Within DFT (PBEsol), orthorhombic TaNbCN (#51) is found to have a wavenumber of the lowest-lying optical phonon at the Brillouin zone centre (negative if imaginary) of 130.3 cm^-1, a λ of 0.525 and a conduction-electron mean free path at room temperature of 5.470 nm. rhombohedral GaAl6As5P2 (#160) was studied in DFT (PBEsol), where its wavenumber of the lowest-lying optical phonon at the Brillouin zone centre (negative if imaginary) equals 38.88 cm^-1, its average ε_∞ equals 9.591, its orientation-averaged phonon thermal conductivity at room temperature equals 33.33 W m⁻¹ K⁻¹, its in-plane (⊥ c) lattice thermal conductivity at room temperature equals 38.15 W m⁻¹ K⁻¹, its lattice thermal conductivity κ_L along c at room temperature equals 23.70 W m⁻¹ K⁻¹ and its orientation-averaged phonon thermal conductivity at room temperature for isotopically pure material equals 33.51 W m⁻¹ K⁻¹. In the lab, unstrained GeO2 (P42/mnm) shows an electronic permittivity of 4.4 (along c). In the lab, unstrained GeO2 (crystalline, 6-coordinated Ge, P42/mnm) shows a refractive index of 2.016 (at 589 nm, mean over crystal directions if anisotropic). Within r2SCAN meta-GGA, argutite (GeO2) (-1% uniaxial deformation along [110]) is found to have a wavenumber of the lowest-lying optical phonon at the Brillouin zone centre (negative if imaginary) of 164.0 cm^-1, an average ε_∞ of 3.994 and a mean long-wavelength refractive index of 1.998. Within HSE06 hybrid DFT, orthorhombic CsRbAu2O4 (#38) (under an applied pressure of 3 GPa) is found to have a wavenumber of the lowest-lying optical phonon at the Brillouin zone centre (negative if imaginary) of 52.35 cm^-1. CaNiGe (P4/nmm) was studied in PET-OMat-S (machine-learned potential), where its wavenumber of the lowest-lying optical phonon at the Brillouin zone centre (negative if imaginary) equals 66.02 cm^-1. rhombohedral Ga5Al2As4Sb3 (#160) (biaxial ε_∥ = -0.5%, (10-10) plane) was studied in r2SCAN meta-GGA, where its wavenumber of the lowest-lying optical phonon at the Brillouin zone centre (negative if imaginary) equals 31.78 cm^-1. As measured, ZnTe (F-43m) has a thermal conductivity of 18 W/(m K) (300 K). wurtzite ZnTe (P63mc) was studied in DFT (PBEsol), where its wavenumber of the lowest-lying optical phonon at the Brillouin zone centre (negative if imaginary) equals 42.28 cm^-1, its orientation-averaged phonon thermal conductivity at room temperature equals 17.63 W m⁻¹ K⁻¹, its in-plane (⊥ c) lattice thermal conductivity at room temperature equals 17.52 W m⁻¹ K⁻¹, its lattice thermal conductivity κ_L along c at room temperature equals 17.87 W m⁻¹ K⁻¹ and its orientation-averaged phonon thermal conductivity at room temperature for isotopically pure material equals 18.29 W m⁻¹ K⁻¹. Y2CoSn3 (Cm) was studied in DFT (PBEsol), where its wavenumber of the lowest-lying optical phonon at the Brillouin zone centre (negative if imaginary) equals 71.65 cm^-1, its λ equals 0.443 and its conduction-electron mean free path at room temperature equals 3.395 nm.